DFT results

1. intermetallic Nb2Mo2WAl (Cm, monoclinic): HSE06 electronic density of states near the Fermi level (within about 0.4 eV) 0.584 states/eV per atom, excess enthalpy over a mechanical mixture of C2/m Mo4WAl and C2/m Nb4WAl -6.376 meV/atom
2. magnesium vanadium oxide (MgVO3) (Cmcm, orthorhombic), N_O (2-fold site), 1 of 24 replaced: mBEEF computed gap between the highest occupied and lowest unoccupied levels 1.005 eV
3. silver metaborate (C2/c, monoclinic): MACE-MPA-0 (machine-learned potential) (remark: without LO-TO splitting) maximum zone-center phonon frequency (no LO-TO splitting) 1055 1/cm
4. GeBiSbTe4 (Cm, monoclinic): HSE06 (remark: doubtful: it includes the strain energy of another functional's geometry) excess enthalpy over a mechanical mixture of R3m GeSb2Te4 and R3m GeBi2Te4 1.149 meV/atom
5. Ga6P2As3Sb (Cm), (010) surface, 12.0 Å film: PBEsol computed direct gap Eg,dir 1.184 eV
6. intermetallic Sc2IrAg (P4/mmm, tetragonal), In_Ir, 1 of 8 replaced: mBEEF electronic density of states near the Fermi level (within about 0.4 eV) 0.588 states/eV per atom
7. bridgmanite (magnesium metasilicate) (Pnma, orthorhombic), Mo_Mg, 1 of 8 replaced: AM05 (remark: doubtful: it includes the strain energy of another functional's geometry) energy of substitution 7.08 eV
8. potassium indium gallium sulfide (K4In3GaS8) (P1, triclinic): r2SCAN computed band gap 2.70 eV
9. hafnium vanadium indium carbide (HfV3In2C2) (P3m1, trigonal), (11-20) facet, 4.6 Å thick film: HSE06 electronic density of states near the Fermi level (within about 0.2 eV) 0.170 states/eV per atom
10. Ti5Si3 (P63/mcm): r2SCAN a 7.446 angstrom, lattice parameter c 5.110 angstrom [expt.: a = 7.456, c = 5.149 Å (polycrystal, 295 K, X-ray diffraction)]
11. lanthanum chromium phosphide (LaCr2P2) (I4/mmm, tetragonal), (101) facet, 7.1 Å thick film: r2SCAN+SOC (remark: doubtful) work function φ 4.21 eV
12. strontium nitride fluoride, (001) film, ca. 13 Å thick, outermost fluorine exchanged for bromine: SG4 IP 3.65 eV